DFT results

| formula | space group | system | theory | remark | result | expt. |
|---|---|---|---|---|---|---|
| Y2TaNbO8 | C2 | Hf substituting for Y (site 1 of 2), 1 in 4 | DFT-r2SCAN | - | calculated widest gap near the Fermi level 3.247 eV; calculated gap between filled and empty levels 0.455 eV | - |
| (010)-oriented marcasite-type ruthenium diphosphide surface | No. 58 | 11.7 Å thin film | DFT-PBEsol | - | surface energy 1.88 J/m² | - |
| rock-salt NaCl | Fm-3m | (110) surface, 10.1 Å film | PBE+rVV10L | - | calculated band gap 4.15 eV | bulk NaCl (NaCl structure, Fm-3m): band gap = 8.5 eV (approximate value) |
| (0001)-oriented α-titanium surface | - | 11.6 Å thin film | DFT-PBE | - | density of states within about 0.2 eV of the Fermi level 1.507 states/eV per atom | - |
| 3R-zinc thioindate | - | neutral Zn on the In site (Zn_{In}) (4-fold site), 28-atom simulation cell | rev-vdW-DF2 | - | calculated widest gap near the Fermi level 0.874 eV; calculated gap between filled and empty levels 0.000 eV | undoped ZnIn2S4 (R3m): band gap = 2.86 eV (single crystal, optical absorption at room temperature) |
| (112̄0)-oriented SrCdF₄ surface | No. 166 | 5.9 Å thin film | DFT (LDA) | doubtful: it includes the strain energy of another functional's geometry | surface energy 0.70 J/m² | - |
| ordered GeS₀.₅Se₁.₅ | No. 5 | substitutional Br impurity at the Se site (Br_{Se}) (site 1 of 2), +2% (100) epitaxial strain ({001} in tetragonal indexing), dopant fraction 1/18 | HSE06@PBE | - | calculated widest gap near the Fermi level 1.315 eV; calculated gap between filled and empty levels 0.540 eV; net spin moment of the cell 1.001 μB; largest spin moment on one atom 0.075 μB | - |
| Zn2In3GaTe8 | C2 | - | DFT-PBEsol | - | hole mass (harmonic mean over directions) 0.177 m_e; energy of mixing from ZnIn2Te4 and ZnGa2Te4 in the I-4 structure 2.930 meV/atom | - |
| Co₃NiSi₄ | No. 146 | neutral missing Ni atom (V_{Ni}), 32-atom cell, chemical potentials of the pure elements | optB88-vdW | doubtful: it includes the strain energy of another functional's geometry | formation energy 0.77 eV | - |
| (100)-oriented TlGaSeTe surface | No. 127 | 12.7 Å thin film | PET-OMat-S (machine-learned potential) | - | surface energy 0.11 J/m² | - |
| Ge3N2O3 | Cmcm | - | MACE-MPA-0+D3(BJ) (machine-learned potential) | - | volume 10.9 Å³ per atom | - |
| In₃As₂Sb | No. 156 | - | PET-OMAD-S (machine-learned potential) | - | formation energy -0.14 eV per atom | - |
| InAlS₃ | No. 161 | - | DFT-PBEsol | - | volume 19.2 Å³ per atom | - |
| LaLuO3 | Pnma | - | DFT-PBEsol | - | volume 14.4 Å³ per atom | - |
| NbMn | - | slab cut parallel to the (010) plane, ~11 Å slab cut parallel to {110} of the cubic parent structure, with Ti occupying the outermost Mn sites | DFT-PBE | - | work function 4.64 eV | - |
| (001)-oriented ordered CoGe₀.₅Si₀.₅ surface | No. 4 | 9.0 Å thin film | PET-OMat-S (machine-learned potential) | - | surface energy 1.73 J/m² | - |
| ordered SnGe₀.₅Si₁.₅N₄ | No. 6 | - | DFT (LDA) | - | energy of mixing from Sn3Si3N8 and Ge3Si3N8 in the Pm structure 20.96 meV/atom | - |
| β-trisilicon tetranitride | - | neutral Li in an interstitial position (Liᵢ), 28-site supercell, μ_N at the N-rich limit | revTPSS | doubtful: it includes the strain energy of another functional's geometry | formation energy 2.10 eV | - |
| TaSe₄ | No. 124 | - | DFT-PBE | - | formation energy -0.50 eV per atom | - |
| Ge₃N₄ (trigermanium tetranitride) | No. 159 | neutral missing N atom (V_{N}) (site 2 of 4), 28-atom simulation cell | BLYP | doubtful | net spin moment of the cell 0.484 μB; largest spin moment on one atom 0.085 μB | - |
| SnGeSb2Te5 | Cm | (010) surface, 12.2 Å film | DFT-HSE06 | - | calculated smallest direct gap 0.992 eV | - |
| (110)-oriented RuCuAl₂ surface | No. 123 | 4.3 Å thin film | DFT (LDA) | doubtful: it includes the strain energy of another functional's geometry | surface energy 2.23 J/m² | - |
| (100)-oriented ordered Zr₀.₅Ti₀.₅PtSi surface | No. 31 | 3.8 Å thin film | PET-MAD-S 1.6+D3(BJ) (machine-learned potential) | - | surface energy 2.62 J/m² | - |
| rock-salt caesium chloride | No. 225 | - | DFT-PBEsol | - | volume 41.1 Å³ per atom | volume = 43.24 Å³/atom (diffraction) |
| CsRb3Au7Sn2 | R3m | - | DFT-r2SCAN | - | volume 30.8 Å³ per atom | - |
| InSb3Se3Te3 | - | sheet | DFT-r2SCAN | doubtful | ionization potential 5.45 eV | - |
| PtNiF₄ | No. 65 | - | DFT-PBEsol | - | largest spin moment on one atom 1.408 μB | - |
| ordered In₀.₇₅Ga₀.₂₅N | No. 6 | substitutional Si impurity at the N site (Si_{N}) (site 4 of 4), 12.5% Si-doped | DFT (LDA) | - | calculated gap between filled and empty levels 0.000 eV | - |
| (110)-oriented ordered In₀.₅Al₀.₅Sb surface | No. 122 | 9.0 Å thin film | revPBE+D3(BJ) | doubtful: it includes the strain energy of another functional's geometry | surface energy 0.75 J/m² | - |
| (100)-oriented ordered Mg₀.₈Cd₀.₂S surface | No. 119 | 6.0 Å thin film | r²SCAN+rVV10 | doubtful: it includes the strain energy of another functional's geometry | surface energy 0.75 J/m² | - |
| Si₃H | - | atomically thin sheet | DFT-PBE | - | lattice constant a 3.872 Å; height between the outermost atoms 10.06 Å | - |
| BaSrHfTiO6 | F-43m | La substituting for Ba, 1 in 4 | DFT-PBEsol | doubtful | net spin moment of the cell 0.152 μB; largest spin moment on one atom 0.029 μB | - |